Simulation summary

- AgSn₂ [Fm-3m, cubic], biaxial ε∥ = +0.8%, (111) plane: PET-OMAD-S (machine-learned potential) (remark: without LO-TO splitting) highest phonon wavenumber at q = 0 (without LO–TO splitting) 118 cm⁻¹
- AlCuRu₂ [I4/mmm, tetragonal], lattice fixed to that of Pt₂CuAl: r²SCAN density of states within about 0.2 eV of the Fermi energy 1.446 states/eV per atom, average Fermi velocity 3.077 10⁵ m/s, direction-averaged Drude plasma frequency 5.841 eV, ħω_p,ab 6.038 eV, free-carrier plasma energy in the c direction 5.427 eV, mean ρ0 × λ over crystal directions 5.669 10⁻¹⁶ Ω m²
- Sn3GeO8 [Cmmm]: GGA-PBEsol lowest zone-center optical phonon frequency (negative if imaginary) 108.8 cm⁻¹, mean κ_lat (T = 300 K) 24.82 W/m-K, isotopically pure lattice thermal conductivity κ_pure at 300 K, averaged over x, y and z 25.80 W/m-K
- zircon-type scandium vanadate, under 6 GPa: r²SCAN theoretical band gap 3.06 eV [measured: ScVO4 (I41/amd) at ambient pressure: optical gap 3.49 eV (77 K, lowest band of the luminescence excitation spectrum)]
- CuNi₄Zr [F-43m, cubic]: DFT-LDA density of states within about 0.2 eV of the Fermi energy 0.590 states/eV per atom
- BiInMg [F-43m, cubic]: GGA-PBEsol arithmetic mean of the Voigt and Reuss shear moduli 13.57 GPa, Young's modulus (Voigt–Reuss–Hill average) 36.54 GPa, elastic stiffness c11 69.63 GPa, elastic stiffness c12 24.84 GPa, elastic stiffness c44 9.58 GPa, VRH Poisson's ratio 0.347
- CeIrPt [Imma, orthorhombic]: GGA-PBEsol crystallographic density Dx 16.12 g/cm3, mean nearest-neighbor separation 2.818 Å, length of lattice vector a 5.302 Å, unit-cell edge length b 5.403 Å, c 7.587 Å, mean distance d_avg of the 16 nearest atoms from the Ce site 3.175 Å
- LaPdZnGa2 [I-4m2]: r2SCAN+D3(BJ)-ATM E_f -0.70 eV/atom
- AgAl₂Sc₃Se₈ [R3m, rhombohedral]: PET-MAD-S 1.6 (machine-learned potential) transverse wave speed cT in a polycrystalline solid 2.197 km/s, Debye temperature from elastic constants 255.4 K
- AlCsH₆LiRb [P3m1, trigonal]: r²SCAN (remark: without LO-TO splitting) highest phonon wavenumber at q = 0 (without LO–TO splitting) 1489 cm⁻¹
- MnNNi₂Sn [P4/mmm, tetragonal]: HSEsol theoretical band gap 0.00 eV
- AlInP₂ [I-42d, tetragonal], biaxial ε∥ = -1.5%, (001) plane: HSE ε⊥ (normal to the (001) plane) 1.522 %
- Hf2GaC [R3m]: mBEEF volume per atom 15.9 A^3/atom
- MgCd4Te5 [I-4]: PET-OMat-S (machine-learned potential) E_f -0.55 eV/atom
- Ag₃Au₂ [R-3m, rhombohedral]: EAM (force field) incompressibility 122 GPa
- CSbTi₂ [R-3m, rhombohedral]: PET-OMat-S (machine-learned potential) lowest zone-center optical phonon frequency (negative if imaginary) 90.52 cm⁻¹
- CdTe₅Zn₄ [P3m1, trigonal], biaxial ε∥ = +2%, (0001) plane: GGA-PBEsol (remark: without LO-TO splitting) highest phonon wavenumber at q = 0 (without LO–TO splitting) 195 cm⁻¹
- Ta5Ru [Cmmm]: GGA-PBEsol volume per atom 16.8 A^3/atom
- ZrSeS [P2/m]: r2SCAN+SOC (remark: doubtful: it includes the strain energy of another functional's geometry) E_f -1.70 eV/atom
- YAl3Si2O10 [Pnn2]: r²SCAN me* 0.45 m_e
- CTi₆ [Cmmm, orthorhombic], lattice fixed to that of Ti₆O: HSE theoretical band gap 0.00 eV
- Ag₃AuSeTe [R3, rhombohedral], biaxial ε∥ = +0.8%, (0001) plane: GGA-PBEsol strain energy per atom 0.843 meV per atom, mean in-plane stress (negative in compression) 0.733 GPa
- Ca2YAuO6 [Fm-3m]: GGA-PBEsol theoretical minimum vertical band gap 2.150 eV
- CdCN₂ (cadmium cyanamide) [R-3m, rhombohedral], [11-20] axis strained by +1.5%, remaining dimensions unchanged: GGA-PBEsol lowest zone-center optical phonon frequency (negative if imaginary) 177.2 cm⁻¹, ε∞ (isotropic average) 4.606, static refractive index n(0) averaged over directions 2.146
- MnAs2 [Pnnm]: PET-OMat-S (machine-learned potential) E_f -0.20 eV/atom
- LaO₁₀Pd₄Y₃ [Pm, monoclinic], biaxial ε∥ = -2.4%, (001) plane: r²SCAN length of lattice vector a 6.320 Å, unit-cell edge length b 5.379 Å, c 6.680 Å, crystallographic density Dx 7.251 g/cm3, mean nearest-neighbor separation 2.082 Å, shortest center-to-vertex distance in the Pd coordination polyhedron 2.001 Å
- BeHF [I212121], -3% biaxial strain in the (100) plane: PET-MAD-S 1.6 (machine-learned potential) volume per atom 9.9 A^3/atom
- Cu₂Y₃ [Cmmm, orthorhombic]: HSE volume per atom 24.6 A^3/atom
- NbO₁₂Rb₄Ta₃ [Im-3m, cubic]: GGA-PBEsol incompressibility 197 GPa
- GaPtW₆ [Pm-3, cubic]: OFR2 theoretical band gap 0.00 eV
- RbC2N2Br [C2/m]: GGA-PBEsol hole effective mass (harmonic mean over directions) 2.878 m_e
- I₄LiRb₂Tl [P2/m, monoclinic]: r²SCAN volume per atom 43.2 A^3/atom